Relaxed structures from a DFT study of Se on O's site in MgAl2O4 (Fd-3m)

They can include metastable forms and reference structures, such as a clean host or a free molecule. Learned potentials proposed many of the starting structures, and made any amorphous part.

A periodic cell (Al24Mg12O47Se, charge +3, net moment 1 μB), relaxed in DD-RSH-CAM with forces of up to 0.20 eV/Å left:
84
Lattice="-8.0847 -4.0424 4.0424 -4.0424 4.0424 8.0847 -4.0424 8.0847 -4.0424" pbc="T T T"
Al -2.02 4.009 -2.002
Al -4.06 5.991 -1.953
Al -6.071 8.051 -1.961
O -5.966 6.122 -1.879
O -9.976 3.831 -0.141
O -4.134 6.134 -0.09
O -5.943 7.946 -0.085
Al -8.09 4.03 0.026
Al -6.029 6.044 -0.005
O -3.946 1.868 0.137
Al -2.146 2.022 0.064
O -6.186 4.163 0.149
O -7.973 5.969 0.163
Mg -11.828 4.108 0.318
Mg -7.074 9.079 1.004
Mg -7.067 0.996 1.056
Se -10.654 5.912 1.492
O -3.903 0.096 1.906
O -10.233 1.845 1.912
O -2.144 1.9 1.936
O -7.968 4.214 1.926
O -6.077 5.953 1.923
Al -6.027 4.033 2.018
Al -7.839 6.084 2.024
Al -4.042 2.005 2.064
O -5.945 2.151 2.137
O -4.135 3.904 2.133
O -8.267 7.933 2.118
O -8.182 -0.182 2.193
O -12.287 3.831 2.169
Mg -5.051 -0.995 3.041
Mg -9.156 3.092 2.99
Mg -4.994 7.088 3.041
O -8.297 6.154 3.849
O -5.932 3.961 3.941
O -10.027 7.933 3.879
O -9.953 -0.182 3.963
Al -6.097 2.077 3.995
O -4.17 2.151 3.967
Al -4.029 4.027 4.004
Al -8.111 8.088 4.034
Al -8.09 0.131 4.055
O -6.194 0.205 4.124
O -8.024 1.973 4.122
Al -12.119 4.029 4.056
O -8.004 10.066 4.142
O -10.22 4.214 4.178
O -11.983 5.968 4.172
O -6.214 8.144 4.155
O -7.847 -1.887 4.298
Al -10.122 6.084 4.306
Mg -11.09 0.996 5.079
Mg -7.084 5.071 5.061
Mg -11.142 9.079 5.072
O -6.265 1.956 5.881
O -7.99 8.145 5.931
O -8.022 0.205 5.951
Al -6.103 0.183 6.042
Al -8.151 2.078 6.049
O -11.996 4.163 5.959
Al -10.127 4.033 6.119
Al -12.151 6.044 6.116
O -10.223 5.953 6.068
Al -14.107 8.051 6.074
O -10.009 2.151 6.2
O -8.204 3.961 6.213
O -3.909 4.191 6.153
O -14.024 6.122 6.179
O -12.231 7.946 6.203
O -5.869 6.129 6.277
Mg -5.211 2.971 6.934
Mg -9.104 -0.995 7.095
Mg -9.105 7.088 7.151
O -8.178 2.15 7.976
O -10.013 3.904 8.012
O -12.236 6.135 8.011
Al -10.081 2.006 8.103
Al -8.142 4.026 8.116
Al -14.099 5.99 8.086
O -10.239 0.096 8.243
O -12.008 1.868 8.2
O -5.992 4.191 8.237
O -10.21 1.901 10.002
Al -12.082 2.022 10

A periodic cell (Al24Mg12O47Se, charge +2, net moment 2 μB), relaxed in DD-RSH-CAM:
84
Lattice="-8.0847 -4.0424 4.0424 -4.0424 4.0424 8.0847 -4.0424 8.0847 -4.0424" pbc="T T T"
Al -4.046 6.052 -1.984
Al -6.075 8.081 -1.977
O -5.957 6.164 -1.877
O -9.972 3.884 -0.154
O -4.126 6.182 -0.097
O -5.926 7.973 -0.083
Al -2.042 2.06 -0.007
Al -8.068 4.053 0.02
Al -6.012 6.069 0.002
O -3.904 1.889 0.124
O -6.162 4.179 0.15
O -7.948 5.981 0.177
Mg -11.807 4.369 0.318
Mg -7.05 1.015 1.02
Mg -7.051 9.11 1.004
Se -10.385 5.779 1.74
O -3.903 0.103 1.906
O -10.23 1.911 1.895
O -2.126 1.905 1.924
O -7.949 4.213 1.942
O -6.074 5.972 1.934
Al -10.106 0.015 2.018
Al -4.013 2.018 2.039
Al -6.008 4.037 2.029
O -8.202 -0.096 2.119
O -5.929 2.141 2.133
O -4.129 3.917 2.147
Al -7.843 6.112 2.063
O -8.226 7.977 2.136
O -12.279 3.885 2.153
Mg -5.039 -1.014 3.037
Mg -9.103 3.04 3.021
Mg -4.983 7.11 3.071
O -8.249 -1.889 3.876
O -10.005 -0.096 3.922
O -5.936 3.941 3.933
O -8.219 6.204 3.905
O -9.989 7.977 3.899
Al -8.097 0.005 4.027
Al -6.082 2.045 3.992
O -4.165 2.141 3.956
Al -4.029 4.04 4.048
Al -8.076 8.131 4.049
O -7.986 1.906 4.139
Al -12.104 4.053 4.057
O -6.202 8.219 4.131
O -7.988 10.102 4.137
O -6.172 0.112 4.174
O -10.182 4.213 4.176
O -11.948 5.981 4.176
Al -10.062 6.112 4.282
Mg -11.104 1.015 5.075
Mg -7.074 5.059 5.051
Mg -11.121 9.11 5.074
O -6.235 1.946 5.89
O -7.993 8.219 5.923
O -7.95 0.112 5.952
Al -8.132 2.045 6.042
O -11.975 4.178 5.963
Al -14.102 8.081 6.049
Al -6.056 0.19 6.068
Al -10.096 4.038 6.117
O -3.917 4.166 6.068
O -10.19 5.972 6.05
Al -12.122 6.069 6.112
O -9.991 2.141 6.196
O -8.192 3.941 6.188
O -14.002 6.164 6.168
O -5.974 6.207 6.15
O -12.208 7.973 6.198
Mg -5.169 2.973 6.956
Mg -9.087 -1.014 7.086
Mg -9.054 7.11 7.142
O -8.168 2.141 7.959
O -9.977 3.917 7.995
O -12.222 6.182 7.998
Al -10.086 2.018 8.112
Al -8.076 4.04 8.096
Al -14.108 6.052 8.079
O -10.218 0.103 8.222
O -12 1.889 8.221
O -6.057 4.166 8.207
O -10.201 1.906 9.999
Al -12.132 2.06 10.083

A periodic cell (Al24Mg12O47Se, charge +1, net moment 1 μB), relaxed in DD-RSH-CAM with forces of up to 0.15 eV/Å left:
84
Lattice="-8.0847 -4.0424 4.0424 -4.0424 4.0424 8.0847 -4.0424 8.0847 -4.0424" pbc="T T T"
Al -4.053 6.055 -1.993
Al -6.075 8.076 -1.98
O -5.964 6.159 -1.88
O -9.968 3.877 -0.17
O -4.132 6.178 -0.097
O -5.933 7.967 -0.083
Al -2.045 2.06 -0.02
Al -8.062 4.043 0.022
Al -6.02 6.065 0.003
O -3.905 1.891 0.124
O -6.145 4.177 0.128
O -7.948 5.961 0.173
Mg -11.719 4.473 0.406
Mg -7.05 1.025 1.028
Mg -7.058 9.098 1.009
Se -10.308 5.858 1.816
O -3.905 0.102 1.917
O -10.234 1.92 1.89
O -2.122 1.906 1.918
O -7.874 4.16 1.935
O -6.083 5.965 1.932
Al -10.115 0.021 2.009
Al -4.007 2.017 2.041
Al -5.998 4.029 2.018
O -8.217 -0.088 2.104
O -5.907 2.145 2.122
O -4.118 3.921 2.146
Al -7.869 6.068 2.081
O -8.213 7.966 2.138
O -12.294 3.877 2.156
Mg -9.123 3.09 3.001
Mg -5.057 -1.012 3.059
Mg -5.001 7.102 3.074
O -8.279 -1.876 3.846
O -10.021 -0.088 3.908
O -5.92 3.937 3.935
O -8.182 6.192 3.942
O -9.986 7.966 3.912
Al -8.108 0.029 4.017
Al -6.087 2.05 3.991
O -4.151 2.143 3.951
Al -8.087 8.119 4.038
O -6.195 0.182 4.113
O -8 1.948 4.124
Al -12.102 4.043 4.062
Al -4.02 4.037 4.051
O -6.202 8.224 4.132
O -7.986 10.086 4.139
O -11.952 5.961 4.176
O -10.19 4.16 4.25
Al -10.044 6.068 4.256
Mg -11.097 1.025 5.075
Mg -7.064 5.036 5.06
Mg -11.116 9.098 5.066
O -8.011 0.182 5.93
O -6.225 1.933 5.9
O -7.993 8.224 5.922
Al -6.094 0.136 6.03
Al -8.134 2.05 6.038
O -11.996 4.177 5.98
O -3.919 4.164 6.045
O -10.193 5.965 6.042
Al -14.104 8.076 6.049
Al -10.107 4.029 6.126
Al -12.121 6.065 6.104
O -5.988 6.211 6.137
O -10.003 2.146 6.217
O -8.19 3.937 6.205
O -14.005 6.159 6.16
O -12.208 7.966 6.191
Mg -5.147 2.975 6.978
Mg -9.065 -1.012 7.067
Mg -9.051 7.102 7.123
O -8.174 2.143 7.973
O -9.978 3.921 8.006
O -12.222 6.178 7.992
Al -10.084 2.017 8.117
Al -8.073 4.037 8.104
Al -14.117 6.055 8.072
O -10.208 0.102 8.22
O -12.001 1.891 8.22
O -6.08 4.164 8.205
O -10.206 1.906 10.003
Al -12.145 2.06 10.08

A periodic cell (Al24Mg12O47Se), relaxed in DD-RSH-CAM with forces of up to 0.13 eV/Å left:
84
Lattice="-8.0847 -4.0424 4.0424 -4.0424 4.0424 8.0847 -4.0424 8.0847 -4.0424" pbc="T T T"
Al -4.053 6.051 -2.001
Al -6.075 8.064 -1.984
O -5.951 6.152 -1.897
O -9.966 3.86 -0.18
O -4.138 6.166 -0.098
O -5.937 7.958 -0.091
Al -2.041 2.052 -0.019
Al -8.054 4.042 0.008
Al -6.018 6.047 -0.011
O -3.905 1.893 0.123
O -6.119 4.15 0.117
O -7.866 5.943 0.095
Mg -11.607 4.572 0.517
Mg -7.052 1.027 1.032
Mg -7.047 9.103 1
O -3.911 0.1 1.926
O -10.23 1.92 1.895
O -2.119 1.904 1.916
O -7.861 4.13 1.903
Se -10.252 5.921 1.873
O -6.108 5.954 1.922
Al -10.115 0.021 2.01
Al -4.007 2.017 2.041
Al -6.004 4.032 2.005
Al -7.93 6.065 2.02
O -8.216 -0.091 2.107
O -5.9 2.146 2.122
O -4.116 3.926 2.145
O -8.186 8.011 2.14
O -12.305 3.86 2.159
Mg -9.134 3.118 2.991
Mg -5.065 -1.032 3.102
Mg -5.03 7.081 3.071
O -8.28 -1.877 3.844
O -10.018 -0.091 3.909
O -4.144 2.149 3.944
O -5.919 3.943 3.929
O -8.182 6.199 3.942
O -9.984 8.012 3.938
Al -8.103 0.04 4.022
Al -6.087 2.062 3.995
Al -4.016 4.037 4.048
Al -8.09 8.103 4.034
O -6.202 0.214 4.101
O -8.004 1.971 4.121
Al -12.116 4.042 4.07
O -6.193 8.218 4.145
O -7.976 10.069 4.148
Al -10.105 6.065 4.194
O -10.221 4.13 4.264
O -12.029 5.943 4.258
Mg -7.077 5.044 5.047
Mg -11.093 1.027 5.073
Mg -11.124 9.103 5.077
O -8.024 0.214 5.922
O -6.216 1.952 5.909
O -7.98 8.218 5.931
Al -6.083 0.141 6.041
Al -8.13 2.062 6.037
O -12.007 4.15 6.005
O -3.92 4.161 6.019
O -10.203 5.954 6.016
Al -14.109 8.064 6.049
Al -10.119 4.032 6.121
Al -12.136 6.047 6.107
O -5.987 6.204 6.138
O -10.003 2.146 6.224
O -8.195 3.943 6.205
O -14.022 6.152 6.174
O -12.215 7.958 6.187
Mg -5.117 2.987 7.007
Mg -9.023 -1.032 7.06
Mg -9.054 7.081 7.094
O -8.18 2.148 7.98
O -9.979 3.926 8.009
O -12.223 6.166 7.987
Al -10.084 2.017 8.118
Al -8.077 4.037 8.108
Al -14.126 6.051 8.071
O -10.199 0.1 8.214
O -12.001 1.893 8.219
O -6.106 4.161 8.205
O -10.208 1.904 10.006
Al -12.144 2.052 10.083

A periodic cell (Al24Mg12O47Se, charge +2), relaxed in DD-RSH-CAM:
84
Lattice="-8.0847 -4.0424 4.0424 -4.0424 4.0424 8.0847 -4.0424 8.0847 -4.0424" pbc="T T T"
Al -4.053 6.054 -2.004
Al -6.097 8.069 -1.991
O -5.959 6.156 -1.873
O -9.942 3.851 -0.173
O -4.096 6.231 -0.116
O -5.942 7.982 -0.085
Al -2.045 2.057 0.004
Al -8.03 4.04 0.005
Al -6.014 6.062 -0.001
O -3.915 1.884 0.143
O -6.106 4.17 0.129
O -7.906 5.95 0.139
Mg -11.7 4.45 0.375
Mg -7.084 9.086 1.021
Mg -7.06 1.032 1.084
O -3.912 0.096 1.938
O -10.219 1.904 1.881
O -2.135 1.9 1.928
O -7.837 4.13 1.908
O -6.086 5.974 1.925
Al -10.107 0.01 2.023
Al -5.987 4.033 2.028
Se -10.29 5.619 1.993
Al -7.897 6.064 2.034
O -8.207 -0.095 2.148
Al -4.012 2.018 2.063
O -12.344 3.878 2.108
O -8.264 7.963 2.137
O -5.909 2.127 2.169
O -4.118 3.925 2.164
Mg -9.03 3.007 2.915
Mg -4.975 7.098 3.04
Mg -5.047 -1.027 3.079
O -10.23 4.524 3.525
O -8.251 -1.886 3.896
O -10.018 -0.094 3.935
O -8.222 6.234 3.94
O -9.999 8.049 3.945
Al -6.077 2.05 4.028
O -4.164 2.142 3.978
O -5.927 3.946 3.956
Al -12.178 4.102 3.984
Al -8.052 8.129 4.033
Al -8.111 0.001 4.059
O -7.994 1.928 4.141
Al -4.031 4.042 4.068
O -6.175 8.208 4.123
O -7.969 10.077 4.135
O -6.198 0.078 4.225
O -12.007 6.015 4.254
Al -10.091 6.266 4.3
Mg -11.111 1.036 5.078
Mg -7.082 5.075 5.053
Mg -11.15 9.146 5.097
O -6.245 1.956 5.914
O -11.882 4.138 5.883
O -7.978 8.221 5.922
O -8.003 0.173 5.972
Al -8.146 2.057 6.048
O -10.163 5.915 6.032
Al -6.108 0.171 6.102
O -3.911 4.167 6.072
Al -12.144 6.063 6.098
Al -14.101 8.06 6.061
O -10.012 2.193 6.205
O -8.249 3.961 6.182
O -14.006 6.124 6.171
O -5.976 6.206 6.167
O -12.193 7.953 6.195
Al -10.1 4.058 6.325
Mg -5.148 2.977 6.99
Mg -9.081 -1.017 7.077
Mg -9.024 7.101 7.127
O -8.193 2.161 7.971
O -12.196 6.141 7.973
O -9.981 3.922 8.093
Al -8.055 4.042 8.139
Al -14.104 6.038 8.068
O -10.215 0.103 8.233
O -11.992 1.902 8.235
Al -10.087 1.997 8.157
O -6.122 4.156 8.198
O -10.197 1.892 10.025
Al -12.137 2.058 10.106

A periodic cell (Al24Mg12O47Se, charge +3, net moment 3 μB), relaxed in DD-RSH-CAM with forces of up to 0.15 eV/Å left:
84
Lattice="-8.0847 -4.0424 4.0424 -4.0424 4.0424 8.0847 -4.0424 8.0847 -4.0424" pbc="T T T"
Al -4.034 6.018 -1.977
Al -6.097 8.093 -1.967
O -5.918 6.192 -1.888
O -10.005 3.946 -0.061
O -4.117 6.193 -0.108
O -5.91 7.979 -0.088
Al -2.061 2.045 0.022
Al -8.039 4.056 0.041
Al -6.003 6.068 0.006
O -3.907 1.864 0.136
O -6.148 4.176 0.148
Mg -11.969 4.214 0.176
O -7.929 5.974 0.171
Mg -7.067 1.005 1.037
Mg -7.059 9.1 1.023
Se -10.528 5.603 1.617
O -3.907 0.088 1.913
O -10.242 1.883 1.903
O -2.133 1.893 1.934
O -7.939 4.201 1.943
O -6.068 5.965 1.934
Al -6.004 4.028 2.034
Al -7.837 6.078 2.045
O -8.213 -0.127 2.137
Al -4.026 2.005 2.05
O -5.935 2.133 2.134
O -12.207 3.946 2.141
O -8.278 7.925 2.115
O -4.132 3.902 2.151
Mg -9.117 3.046 3.029
Mg -5.045 -1.021 3.051
Mg -4.989 7.085 3.09
O -8.197 -1.923 3.948
O -10.009 -0.127 3.933
O -5.941 3.93 3.942
O -8.27 6.163 3.876
O -10.031 7.925 3.868
Al -8.109 0.015 4.037
Al -6.102 2.034 3.984
O -4.176 2.128 3.97
Al -4.038 4.023 4.042
Al -8.109 8.088 4.037
O -8.012 1.9 4.133
Al -12.105 4.056 4.106
O -6.231 8.189 4.136
O -8.009 10.101 4.136
O -6.196 0.104 4.167
O -10.203 4.201 4.206
O -11.975 5.974 4.216
Al -10.101 6.078 4.309
Mg -11.108 1.005 5.079
Mg -7.089 5.047 5.056
Mg -11.123 9.1 5.087
O -7.979 0.104 5.949
O -6.278 1.916 5.867
O -8.009 8.189 5.915
Al -6.106 0.167 6.04
Al -8.161 2.034 6.043
O -11.998 4.176 5.997
Al -14.112 8.094 6.049
Al -10.112 4.028 6.141
O -3.928 4.149 6.117
O -10.212 5.965 6.078
Al -12.14 6.068 6.142
Al -6.072 8.063 6.073
O -10.012 2.133 6.211
O -8.204 3.93 6.205
O -14.033 6.192 6.228
O -5.956 6.17 6.19
O -12.234 7.979 6.235
Mg -5.235 2.927 6.91
Mg -9.094 -1.021 7.1
Mg -9.056 7.085 7.156
O -8.176 2.128 7.97
O -9.995 3.902 8.014
O -12.254 6.193 8.028
Al -10.096 2.005 8.119
Al -8.103 4.023 8.108
Al -14.123 6.017 8.112
O -10.232 0.088 8.239
O -12.01 1.864 8.238
O -6.029 4.149 8.217
O -10.212 1.893 10.013
Al -12.123 2.045 10.085

A periodic cell (Al24Mg12O47Se, charge +4), relaxed in r2SCAN with forces of up to 0.27 eV/Å left:
84
Lattice="-8.0847 -4.0424 4.0424 -4.0424 4.0424 8.0847 -4.0424 8.0847 -4.0424" pbc="T T T"
Al -4.05 6.004 -1.929
O -5.945 6.126 -1.876
Al -6.079 8.057 -1.932
O -4.103 6.156 -0.067
O -5.926 7.981 -0.05
Al -7.97 4.086 0.042
Al -5.977 6.068 0.018
O -3.926 1.87 0.132
Al -2.117 2.02 0.053
O -10.018 4.225 0.086
O -6.123 4.16 0.161
O -7.859 5.998 0.153
Mg -12.036 4.071 0.32
Mg -7.06 1.031 1.036
Se -10.478 5.742 1.049
Mg -7.035 9.136 1.035
O -3.895 0.094 1.907
O -10.232 1.858 1.908
O -2.116 1.888 1.928
O -7.975 4.256 1.936
O -6.02 5.963 1.949
Al -5.98 4.057 2.034
Al -7.786 6.12 2.042
O -8.184 -0.137 2.145
Al -4.024 2.005 2.06
O -5.94 2.171 2.123
O -4.097 3.909 2.138
O -8.265 7.952 2.094
O -12.266 3.856 2.188
Mg -9.157 3.102 2.991
Mg -5.005 -0.984 3.067
Mg -4.943 7.077 3.067
O -10.046 7.927 3.823
O -8.287 6.171 3.851
O -9.943 -0.173 3.961
Al -8.078 0.127 4.008
Al -6.099 2.096 3.97
O -4.155 2.157 3.983
O -5.92 3.979 3.95
Al -4.001 4.042 4.002
Al -8.129 8.078 4.041
O -7.933 -1.956 4.067
O -6.174 0.223 4.092
O -8.042 1.974 4.113
Al -12.111 4.065 4.066
O -6.216 8.116 4.138
O -7.99 10.093 4.122
O -10.217 4.221 4.183
O -12.005 6.001 4.201
Al -10.135 6.081 4.269
Mg -7.08 5.096 5.05
Mg -11.069 0.992 5.074
Mg -11.127 9.092 5.064
O -6.291 1.98 5.848
O -7.925 0.073 5.902
O -7.989 8.155 5.926
Al -6.064 0.238 6.008
Al -8.149 2.088 6.024
O -12.009 4.212 5.997
Al -10.117 4.061 6.115
O -10.227 6.002 6.068
Al -12.142 6.094 6.13
Al -6.058 8.034 6.091
O -10 2.15 6.186
O -8.194 3.982 6.192
O -3.858 4.19 6.157
O -5.869 6.125 6.26
O -14.06 6.256 6.293
O -12.249 8.009 6.257
Mg -5.201 2.989 6.836
Mg -9.069 -1.017 7.055
Mg -9.063 7.083 7.15
O -8.158 2.137 7.946
O -10.002 3.932 8.003
Al -10.066 2.03 8.088
Al -8.112 4.029 8.104
Al -14.122 5.898 8.128
O -12.295 6.241 8.064
O -10.193 0.098 8.208
O -11.979 1.872 8.222
O -5.993 4.155 8.211
Al -10.052 0.054 10.048
O -10.158 1.935 9.992
Al -12.054 2.045 10.052
